Calculated properties

formula & symmetry & method & result & experiment \\
\hline
AgCl₃ITl₃ & R3m, No. 160 & r2SCAN+rVV10 & cell volume per atom 29.1 Å³/atom & - \\
OsSe2 & Pa-3 & HSE06+D3 & cell volume per atom 16.9 Å³/atom & volume = 17.52 Å³/atom (diffraction) \\
BrLuS & Pmmn, No. 59 & rev-vdW-DF2 & volumetric mass density 5.72 g/cm^3 & density = 5.67 g/cm³ (FeOCl type, X-ray density) \\
intermetallic Mo₂FeBe₃ & P6₃/mmc, No. 194 & r2SCAN meta-GGA & maximum local magnetic moment 2.25 μ_B; volume magnetization μ0M 0.00 T; abs((N_↑ − N_↓)/(N_↑ + N_↓)) at EF 0.0 %; magnetic energy difference ΔE = E_other − EFM (lowest-energy other order) -58 meV per magnetic atom & - \\
cesium thallium indium fluoride Cs₂TlInF₆ & Fm3̄m, No. 225 & HSE06 hybrid DFT & calculated lowest direct bandgap 5.84 eV & - \\
titanium tantalum carbide TiTa₄C₅ & C2/m, No. 12 & r2SCAN+rVV10 & cell volume per atom 10.9 Å³/atom & - \\
cadmium vanadium oxide CdV₂O₄ & I4₁/a, No. 88 & HSE06 hybrid DFT & calculated lowest direct bandgap 3.05 eV; volumetric mass density 5.63 g/cm^3 & CdV2O4 (Fd-3m): density = 5500 kg/m³, or 5.5 g/cm³ \\
O₆TeU & R3̄, No. 148 & r2SCAN meta-GGA & net spin moment 0.00 Bohr magnetons per atom & - \\